Task: estimate the r²SCAN result for MgZn<sub>3</sub>S<sub>2</sub>Te<sub>2</sub> (space group R3m, no. 160).
Answer: mean atomic volume 25.0 Å³ per atom

Q: What does GGA-PBEsol give for LiPbF<sub>3</sub> (space group R3m, no. 160)?
A: The mean atomic volume is 12.1 Å³ per atom.

As measured, unstrained CoSi2 (Fm-3m) has a volume of 12.87 Å³/atom (diffraction).
Task: estimate the r²SCAN result for fluorite-type cobalt disilicide (-1% uniaxial strain along [111]).
Answer: mean atomic volume 12.5 Å³ per atom

Task: estimate the PET-OMAD-S+D3(BJ) (machine-learned potential) result for HgZn<sub>3</sub>STe<sub>3</sub> (space group R3m, no. 160).
Answer: mean atomic volume 26.2 Å³ per atom

Task: estimate the PET-OMat-S (machine-learned potential) result for Nb<sub>2</sub>W<sub>2</sub>MoC<sub>5</sub> (space group P3m1, no. 156).
Answer: mean atomic volume 11.0 Å³ per atom

Q: What does GGA-PBEsol give for Ba<sub>3</sub>SrGa<sub>4</sub>Si<sub>4</sub> (space group P-6m2, no. 187)?
A: The mean atomic volume is 25.2 Å³ per atom.

Experiment gives As (R-3m) a volume of 21.33 Å³/atom (78 K, diffraction).
Task: estimate the HSE06+D3(BJ) result for As (space group P-3m1).
Answer: mean atomic volume 22.5 Å³ per atom

Task: estimate the GGA-PBEsol result for Ga6P2As3Sb (space group P-4m2) (+3% biaxial strain in the (001) plane).
Answer: mean atomic volume 23.4 Å³ per atom

Q: What does LDA give for CoNi<sub>5</sub> (space group P-6m2, no. 187)?
A: The mean atomic volume is 10.1 Å³ per atom.

Q: What does HSE06 give for V<sub>2</sub>Ga (space group I4/mmm, no. 139)?
A: The mean atomic volume is 13.6 Å³ per atom.

Q: What does SevenNet-0 (machine-learned potential) give for InGaAlN<sub>3</sub> (space group Cm, no. 8)?
A: The mean atomic volume is 12.6 Å³ per atom.

Task: estimate the LDA result for GaB2As2Sb (space group I-4m2).
Answer: mean atomic volume 17.5 Å³ per atom

Q: What does GGA-PBEsol give for Pd2AuZn3 (space group P4/mmm) (+1.5% biaxial strain in the (001) plane)?
A: The mean atomic volume is 14.3 Å³ per atom.

Task: estimate the B1WC result for Li<sub>3</sub>PSe<sub>4</sub> (lithium tetraselenophosphate) (space group P-43m, no. 215).
Answer: mean atomic volume 30.7 Å³ per atom

Task: estimate the vdW-DF2 result for La2LiCuZn4 (space group Amm2).
Answer: mean atomic volume 22.2 Å³ per atom

Q: What does r²SCAN give for YInSSe (space group R3m, no. 160)?
A: The mean atomic volume is 27.8 Å³ per atom.

Experiment gives PtTe2 (P-3m1) a volume of 24.43 Å³/atom (diffraction).
Task: estimate the rev-vdW-DF2 result for PtTe<sub>2</sub> (platinum ditelluride) (space group P-3m1, no. 164).
Answer: mean atomic volume 25.1 Å³ per atom

Q: What does r²SCAN give for LaMg<sub>6</sub>Al<sub>2</sub> (space group P4/mmm, no. 123)?
A: The mean atomic volume is 23.4 Å³ per atom.

Task: estimate the GGA-PBEsol result for Au5Cu (space group P-3m1).
Answer: mean atomic volume 16.2 Å³ per atom

Q: What does PET-OMat-S (machine-learned potential) give for NbRhNi4 (space group F-43m)?
A: The mean atomic volume is 12.3 Å³ per atom.

Q: What does r2SCAN+SOC give for Al<sub>2</sub>B<sub>2</sub>AsP<sub>3</sub> (space group Pm, no. 6)?
A: The mean atomic volume is 16.3 Å³ per atom.

Q: What does GGA-PBEsol give for ScCuOSe (space group P4/nmm, no. 129)?
A: The mean atomic volume is 14.4 Å³ per atom.

Q: What does GGA-PBEsol give for CdGa4P4S (space group R3m)?
A: The mean atomic volume is 20.9 Å³ per atom.

Q: What does WC give for SbAlF<sub>6</sub> (space group R-3, no. 148)?
A: The mean atomic volume is 13.2 Å³ per atom.